First-principles data

- Y2CH2 (I-4m2): SCAN calculated smallest direct gap 1.488 eV
- tungsten ditelluride (R3m): DFT (LDA) calculated smallest direct gap 0.986 eV
- Al₂InN₆Sc₃ (C2): PBE0 calculated smallest direct gap 3.692 eV
- corundum-type In2O3 (R-3c), +3% biaxial strain in the (0001) plane, other dimensions held: DFT-PBEsol calculated smallest direct gap 0.812 eV; vs measured: unstrained In2O3 (Ia-3): band gap = 2.61 eV
- BiSbSeTe₂, 2D slab: HSE06@PBE calculated smallest direct gap 1.425 eV
- h-boron nitride (P6₃/mmc), ε_[112̄0] = +1.2%, uniaxial: B3LYP calculated smallest direct gap 5.185 eV; vs measured: BN (hexagonal (h-BN), P63/mmc): smallest direct gap = 6.4 eV (film, 300 K, photocurrent spectroscopy)
- niobium oxide diiodide (C2), uniaxial strain ∥ [001]: -3%, transverse dimensions constant: PBE+D3(BJ) calculated smallest direct gap 0.836 eV
- Al₈S₃Se₃Te₂ (Cm), (100)-plane biaxial strain: -0.75%: DFT-r2SCAN calculated smallest direct gap 1.463 eV